DFT results

[rev-vdW-DF2] double perovskite Ba2ZnWO6: cell volume per atom = 13 Å³/atom; vs observed: volume = 13.37 Å³/atom (diffraction)